Crystal, Symmetry, System, Functional, Remark, Result, lab value
Ti4Ni, #87, -, SevenNet-0 (machine-learned potential), -, E_form -0.21 eV/atom, -
NbCoNiAl, #216, -1.5% (001) biaxial strain, PBEsol, -, crystallographic density Dx 7.712 g/cm³; mean NN distance 2.552 Å; min. Ni–1NN distance 2.552 Å; maximum distance from Ni to its first-shell neighbors 2.552 Å; strain perpendicular to the (001) plane 2.559 %, -
SrLi2O2, I41/amd, -, evGW@r2SCAN, -, calculated energy gap 5.66 eV, -
VCrIr6, #123, -, LDA, -, cell volume per atom 13.3 A^3/atom, -
SrCu4Sn2, #140, +1.2% (001) biaxial strain, r2SCAN, doubtful, strain energy 2.317 meV atom⁻¹, -
C16H8F6O6S2, #2, at 1.5 GPa, r2SCAN+D4, -, cell volume per atom 10.2 A^3/atom, "C16H8F6O6S2 (P-1) at ambient pressure: volume 11.34 Å³/atom (100 K, diffraction)"
C8H18N2Te4, #12, "(100) biaxial strain, ε∥ = +1.5%, ε⊥ = 0", HSE12, -, electron band mass 1.20 m₀, -
Gd2CN2O2, #164, -, PBEsol, -, maximum spin magnetic moment on a single atom 6.780 μ_B, -
AgCu2Sn4, #12, -, optPBE-vdW, -, density of electronic states g(E) within roughly 0.2 eV on either side of the Fermi level 0.365 states/eV per atom, -
thiourea (CH4N2S) phase VI, Pnma, at 1 GPa, HSE06+D3, -, calculated min. direct gap 4.555 eV; directionally averaged hole effective mass (harmonic mean) 1.879 m₀, -
hexagonal VB2, -, -, vdW-DF-cx+SOC, -, density of electronic states g(E) within roughly 0.4 eV on either side of the Fermi level 0.389 states/eV per atom, -
HfTi7N8O4, #44, -, MACE-MPA-0 (machine-learned potential), -, cell volume per atom 14.8 A^3/atom, -
Sr3WO6, #12, -, LMBJ, -, calculated energy gap 4.37 eV, -
W2MoCo2Si4, #156, -, TASK, -, density of electronic states g(E) within roughly 0.2 eV on either side of the Fermi level 0.278 states/eV per atom, -
K3CuS2, #141, -, r2SCAN, -, calculated energy gap 2.52 eV, -
CsVAs2O7, #5, +3% (010) biaxial strain, vdW-DF-cx, -, maximum spin magnetic moment on a single atom 1.806 μ_B, -
PbGe6Se3Te4, #160, -, rev-vdW-DF2, -, E_form -0.19 eV/atom, -
Fe2ZnSn4, #166, -, PET-OMat-S (machine-learned potential), not the ground state; without LO-TO splitting, highest optical phonon frequency at Γ 225 cm^-1, -
MgHg2S3, #8, Cm ordering, SevenNet-l3i5 (machine-learned potential), -, cell volume per atom 25.8 A^3/atom, -
La2GaO2, #139, -, PBEsol, -, calculated energy gap 0.00 eV, -
In3Al2P3Sb2, #44, +1% strain applied along the [100] axis, PBEsol, -, directionally averaged hole effective mass (harmonic mean) 0.133 m₀; strain energy 0.673 meV atom⁻¹; uniaxial stress σ (positive in tension) 0.815 GPa, -
Y6As2P3Te, #12, -, r2SCAN, -, lowest zone-centre optic mode frequency (negative when imaginary) 77.33 cm^-1, -
HfMn3Ga8, #156, -, MS1, -, density of electronic states g(E) within roughly 0.4 eV on either side of the Fermi level 0.437 states/eV per atom; spin polarization P close to the Fermi level -13.37 %; maximum spin magnetic moment on a single atom 3.949 μ_B, -
Sc6TeO12, R-3, at 4 GPa, HSE06, -, strong-absorption onset (α = 10 μm⁻¹) 6.628 eV; reflectance at 589 nm 10.48 %; real part of the complex refractive index at 589 nm 1.958; k (589 nm) 0.000; real part of the complex refractive index at 193 nm 2.464; k (193 nm) 0.111, -